Simulation summary

Task: estimate the MACE-MPA-0 (machine-learned potential) result for CoTe [P63/mmc] ((0001) in-plane biaxial strain of +0.75%) (remark: without LO-TO splitting).
Answer: maximum zone-center phonon frequency (no LO-TO splitting) 224 cm⁻¹

Q: What does r2SCAN meta-GGA give for Hg2Te3Zn [Imm2] (uniaxial [100] strain of -2.25%)?
A: The elastic strain energy is 2.465 meV atom⁻¹ and the longitudinal stress in uniaxial tension (+) or compression (−) is -1.072 GPa.

Measurements on FeGe (hexagonal, P6/mmm) find an ordered moment of 1.67 μB (for Fe, 4.2 K).
Task: estimate the DFT (PBEsol) result for kagome FeGe (in the ferromagnetic phase).
Answer: density of states N(E) averaged over approximately E_F ± 0.4 eV 0.855 states/eV per atom, spin polarization around the Fermi energy -49.14 % and max. atomic spin moment m_s 1.417 μ_B

Q: What does DFT (PBEsol) give for ordered W0.25Mo0.75 [Cmmm] (uniaxial [010] strain of -3%) (remark: doubtful)?
A: The average electron speed at the Fermi level is 7.249 10⁵ m/s and the elastic strain energy is 13.57 meV atom⁻¹.

Task: estimate the DFT (PBEsol) result for Ba2ScNbO6 [Pmm2] (remark: doubtful).
Answer: shortest O–X distance (X in the first shell) 1.881 angstrom

Task: estimate the PBE+D3(BJ) result for MgHgI4 [P-4m2] (+0.75% biaxial strain in the (001) plane).
Answer: elastic strain energy 0.276 meV atom⁻¹ and average in-plane stress (tensile positive) 0.149 GPa

Q: What does PET-MAD-S 1.6 (machine-learned potential) give for ordered PbS0.5Se0.25Te0.25 [P2/m]?
A: The bulk modulus B is 48 GPa.

Q: What does DFT (PBE) give for MgLa4HgSe8 [I-4]?
A: The mass density is 6.278 g/cm³, the average nearest-neighbor distance ⟨d_NN⟩ is 2.857 angstrom, the lattice constant a is 8.911 angstrom, the lattice parameter c is 9.410 angstrom and the average Mg-site bond length (8 nearest neighbors) is 3.086 angstrom.

As measured, GaN (P63mc) has a bulk modulus of 207 GPa (wurtzite, single crystal, X-ray diffraction).
Task: estimate the AM05 result for hexagonal GaN.
Answer: bulk modulus B 186 GPa

In the lab, unstrained CSi (3C, F-43m) shows a smallest direct gap of 6.0 eV (298 K).
Q: What does GW (G0W0 from PBE) give for β-CSi (sheared by +2.4% between the [001] and [110] axes)?
A: The calculated direct gap E_g,dir is 5.425 eV.

Task: estimate the DFT-LDA result for In2NP [P3m1] ((10-10) in-plane biaxial strain of +1.6%).
Answer: density of states N(E) averaged over approximately E_F ± 0.2 eV 0.131 states/eV per atom, elastic strain energy 4.677 meV atom⁻¹ and average in-plane stress (tensile positive) 2.390 GPa

Q: What does PET-MAD-S 1.6+D3(BJ) (machine-learned potential) give for orthorhombic LaO4Ta (sheared by +3.6% between the [100] and [010] axes)?
A: The elastic strain energy is 3.098 meV atom⁻¹ and the shearing stress is 2.025 GPa.

Q: What does DFT (PBEsol) give for Al13Os4 [C2/m] (sheared by +2.4% between the [001] and [010] axes)?
A: The average nearest-neighbor distance ⟨d_NN⟩ is 2.540 angstrom, the shortest Al–X distance (X in the first shell) is 2.466 angstrom and the distance from aluminum to the furthest atom in its first coordination sphere is 3.312 angstrom.

In the lab, unstrained N8Si6Sr (Imm2) shows a band gap of 3.6 eV (powder, diffuse reflectance edge).
Q: What does PBE+D3 give for N8Si6Sr [Imm2] (uniaxial [001] strain of -4.5%)?
A: The calculated electronic band gap is 3.44 eV.

In the lab, OPd (P42/mmc) shows a density of 8.31 g/cm³ and a = 3.03, c = 5.33 Å (X-ray and neutron diffraction).
Task: estimate the DFT (PBEsol) result for tetragonal OPd [P42/mmc].
Answer: mass density 8.272 g/cm³, average nearest-neighbor distance ⟨d_NN⟩ 2.021 angstrom, lattice constant a 3.033 angstrom, lattice parameter c 5.344 angstrom and average Pd-site bond length (4 nearest neighbors) 2.021 angstrom

Q: What does MACE-MPA-0 (machine-learned potential) give for Cd2Mg2O3S [P4/mmm]?
A: The volume per atom is 14.0 Å3/atom.

Task: estimate the r2SCAN+D3(BJ) result for ordered Cd0.5Zn0.5S0.75Se0.25 [R3m] (remark: doubtful: it includes the strain energy of another functional's geometry).
Answer: heat of formation -0.83 eV per atom

Q: What does rigid-ion Morse (force field) give for CaO7Sr2Ti2 [I4mm]?
A: The volume per atom is 12.7 Å3/atom.

Q: What does SCAN give for InMn3N [Pm-3m] (remark: doubtful)?
A: The heat of formation is -0.28 eV per atom.

Q: What does vdW-DF-cx give for ordered Mg0.4Hg0.6Se0.2Te0.8 [R3m]?
A: The heat of formation is -0.44 eV per atom.

Q: What does DFT (PBE) give for LaNaO12Sr2Ti4 [P-42m] ((001) in-plane biaxial strain of +0.8%)?
A: The lattice constant a is 5.565 angstrom, the lattice parameter c is 7.846 angstrom, the mass density is 4.925 g/cm³, the average nearest-neighbor distance ⟨d_NN⟩ is 2.096 angstrom, the shortest La–X distance (X in the first shell) is 2.541 angstrom and the distance from lanthanum to the furthest atom in its first coordination sphere is 2.924 angstrom.

Q: What does DFT-LDA give for Sr3NbRu2O9 [Cmmm] (+2% biaxial strain in the (001) plane)?
A: The density of states N(E) averaged over approximately E_F ± 0.4 eV is 0.480 states/eV per atom, the spin polarization around the Fermi energy is -4.07 % and the max. atomic spin moment m_s is 0.160 μ_B.

Q: What does DFT (PBEsol) give for ordered In0.5Al0.5P0.5Sb0.5 [Pmm2]?
A: The lattice constant a is 4.203 angstrom, the b-axis lattice constant is 4.271 angstrom, the lattice parameter c is 6.011 angstrom, the mass density is 4.533 g/cm³ and the average nearest-neighbor distance ⟨d_NN⟩ is 2.522 angstrom.

Task: estimate the r2SCAN meta-GGA result for Pt3Si8Ta5 [Pm] ((001) in-plane biaxial strain of +2.25%).
Answer: distance from silicon to the furthest atom in its first coordination sphere 3.150 angstrom and lattice strain Δd/d_0 of the (001) planes -2.311 %

Task: estimate the PET-OMat-S (machine-learned potential) result for CoFeLuO4 [R3m].
Answer: volume per atom 12.4 Å3/atom

Task: estimate the DFT (PBE) result for Ta6SnGe [Pm-3].
Answer: heat of formation -0.02 eV per atom

When In2O3 (R-3c) is measured, the highest zone-centre phonon is 590.3 cm⁻¹ (powder, room-temperature Raman scattering).
Q: What does DFT (PBE) give for corundum-type In2O3 [R-3c] (remark: without LO-TO splitting)?
A: The maximum zone-center phonon frequency (no LO-TO splitting) is 566 cm⁻¹.

Experimentally, Bi2Se3 (R-3m) has a volume of 28.38 Å³/atom (diffraction).
Task: estimate the DFT-LDA result for rhombohedral Bi2Se3 [R-3m].
Answer: volume per atom 27.2 Å3/atom

Q: What does r2SCAN meta-GGA give for a freestanding sheet of BiSbSnTe4 (remark: doubtful)?
A: The electron affinity is 4.28 eV.

Task: estimate the PBE+D3(BJ) result for As2Ca2Zn [I4/mmm].
Answer: volume per atom 27.3 Å3/atom

Q: What does DFT (PBEsol) give for YAlN2 [P4/mmm]?
A: The average electron effective mass is 0.09 mₑ.

Q: What does DFT-LDA give for Ag3Co2Cu11 [P3m1] (uniaxially strained by -2.4% along [0001], zero transverse strain)?
A: The average nearest-neighbor distance ⟨d_NN⟩ is 2.471 angstrom, the shortest Cu–X distance (X in the first shell) is 2.423 angstrom and the distance from copper to the furthest atom in its first coordination sphere is 2.650 angstrom.